Simulation summary

Calculations on the (112) surface of AgCu2SbTe4 (space group I-42m) with r2SCAN+rVV10 yield a γ_surf of 0.40 J/m2.
Calculations on tetragonal Cu2BeSiTe4 (space group No. 82) with r2SCAN yield a calculated density of 5.59 g cm⁻³, an energy relative to competing phases of 8 meV/atom and an atomisation energy per atom of 3.37 eV per atom.
With r2SCAN, we obtain for the (20-1) surface plane of monoclinic Ti4TaOs (space group No. 12) a γ_surf of 2.27 J/m2.
Calculations on tetragonal BaAg2SiS4 (space group No. 121) with r2SCAN+rVV10 yield a computed bandgap of 1.37 eV. In the lab, it shows a band gap of 2.32 eV (powder, diffuse reflectance).